compound  symmetry  case  experiment  functional  remark  result
ZnMoN2  P63mc  -  -  r²SCAN  -  crystal density 7.49 g/cm^3; energy relative to competing phases 8 meV/atom; cohesive energy (E_coh) 4.60 eV/atom
Cr1 Cu1 Fe1 O3  P-3  -  -  r²SCAN+U  -  magnetic moment per atom 0.1 μB per atom
Bi2TeSe5  Pm  -  -  r²SCAN+rVV10  -  computed band-gap energy 0.0 eV
Hf2 O6 Si1  P2/c  -  -  r²SCAN  -  crystal density 7.55 g/cm^3; energy relative to competing phases 43 meV/atom; cohesive energy (E_coh) 7.35 eV/atom
SrInRuO5  P212121  -  -  r²SCAN+rVV10  -  E_form -2.0 eV/atom
Ir2P (diiridium phosphide)  Fm-3m  -  bulk modulus = 306 GPa (cubic anti-fluorite (CaF2-type), 300 K, synchrotron powder XRD in diamond anvil cell)  r²SCAN  -  compression modulus 303 GPa
Ge3 Pb1 Rb8 S12  Cm  start: r²SCAN  -  derived from DFT (r²SCAN)  -  band gap of the r2SCAN starting point for G0W0 1.85 eV
As1 Cu2 F1  P2_1  -  -  r²SCAN+rVV10  -  crystal density 6.63 g/cm^3; energy relative to competing phases 47 meV/atom; cohesive energy (E_coh) 3.77 eV/atom; DOS at the Fermi level 0.25 per eV per atom
Fe4 Ge1 Mo4 Si3(010) surface  Pmn2_1  -  -  r²SCAN  -  work function φ 4.4 eV
CmPS3  P2_12_12_1  -  -  r²SCAN+rVV10  -  crystal density 5.99 g/cm^3; energy relative to competing phases 125 meV/atom; cohesive energy (E_coh) 4.57 eV/atom
Ir8 Ru8 Sc6 Si7  Fm-3m  -  -  r²SCAN  -  crystal density 10.63 g/cm^3; cohesive energy (E_coh) 6.42 eV/atom; DOS at the Fermi level 0.447 per eV per atom
C4H2O2N4Se9  C2  -  -  HSE06+D3  -  E_form 0.2 eV/atom
Mn3 O8 Zn5  Pm  -  -  r²SCAN+U  -  magnetic moment per atom 0.0 μB per atom
Fe1 La2 O6 Rh1  P2_1/c  -  -  r²SCAN+U  -  atomic volume 12 Å3/atom
Al1 Mo1 Ti4  P3m1  -  -  GGA-PBEsol  -  magnetic moment per atom 0.0 μB per atom
Ni3 Yb1  R-3m  -  -  r²SCAN  -  atomic volume 14 Å3/atom
As1 C5 Cr2 Ti4  P6_3/mmc  -  -  r²SCAN  -  E_form -0.7 eV/atom
KTiO2  R-3m  -  -  r²SCAN  the magnetic order is undecided  magnetic moment per atom 0.0 μB per atom
In2 Mn1 Ru1 Sc4(112) surface  P4/mmm  -  -  r²SCAN  -  work function φ 3.8 eV
Co3Ga2  P4/mmm  -  -  r²SCAN+rVV10  -  E_form -0.1 eV/atom
Bi2 Ir1 Te6 V1  P-1  -  -  r²SCAN+rVV10  -  atomic volume 29 Å3/atom
Ga2 Ge1 Sb1  I-42d  -  -  HSE  -  computed band-gap energy 0.0 eV
Ba3 O6 Se1  R-3  -  -  the RPA on formation and cohesion (on r²SCAN's orbitals)  -  cohesive energy in the random-phase approximation 4.53 eV/atom; RPA formation energy -2.28 eV/atom
perovskite barium zirconium trisulfide  -  -  -  DD-RSH-CAM with spin-orbit coupling  -  computed excess of the smallest direct bandgap over the fundamental bandgap at the DD-RSH-CAM level 0.00 eV
In1 Pt1 Si2  P2_1/c  -  -  r²SCAN  -  atomic volume 18 Å3/atom
AgO  P21/c  -  volume = 13.33 Å³/atom (diffraction)  the RPA on the volume (on r²SCAN's orbitals)  -  equilibrium volume V_0 within the random phase approximation (RPA) 13.50 Å3/atom
In3 Na3 Sn5(110) surface  P-43m  -  -  r²SCAN+rVV10  -  surface formation energy 0.6 J/m2
O5 Sn2 Sr1  Pbam  -  -  r²SCAN+rVV10  -  E_form -2.3 eV/atom
Li5Ba4B30  P4/m  -  -  GGA-PBEsol  -  compression modulus 148 GPa
CaCO3 (calcium carbonate)  P2_1/c  -  -  HSE  -  computed direct band gap 7.89 eV
Mo1 N1 Sn1  Pmc2_1  -  -  r²SCAN+rVV10  -  atomic volume 15 Å3/atom
Ga9 W1  P4/nmm  -  -  r²SCAN  -  magnetic moment per atom 0.0 μB per atom